Calculated properties

crystal; symmetry; system; functional; remark; result; measured
MoRuIrO6; P-3m1; P-3m1 order with 33% unlike pairs; optPBE-vdW; "not the ground state; doubtful: it includes the strain energy of another functional's geometry"; ΔH_f -1.16 eV per atom; -
L12 Fe3Ga; Pm-3m; -1.5% uniaxial strain along [111]; r2SCAN+rVV10; -; cell volume per atom 11.8 Å3/atom; unstrained Fe3Ga (Pm-3m): volume 12.67 Å³/atom (diffraction)
CaSrNaKBr6; #146; -; CAM-B3LYP; -; computed E_g 8.46 eV; -
AlPd4U; #216; -; HISS; doubtful: a missing or small moment may come from starting with too little spin, or none; near-Fermi-level density of states (DOS, window half-width ≈ 0.2 eV) 0.513 states/eV per atom; -
Bi2Te3-type In2Te3; -; at 1 GPa; DFT (r2SCAN); -; near-Fermi-level density of states (DOS, window half-width ≈ 0.2 eV) 0.217 states/eV per atom; -
hcp Rh; #194; -; DFT (PBEsol); -; cell volume per atom 13.7 Å3/atom; Rh (Fm-3m): volume 13.75 Å³/atom (diffraction)
Al3Ru2La3; #12; -; PET-OMat-S (machine-learned potential); without LO-TO splitting; top zone-centre optical mode 329 cm^-1; -
ZnMgCo4Sc2; #38; -; hybrid DFT (HSE06); -; ΔH_f 0.10 eV per atom; -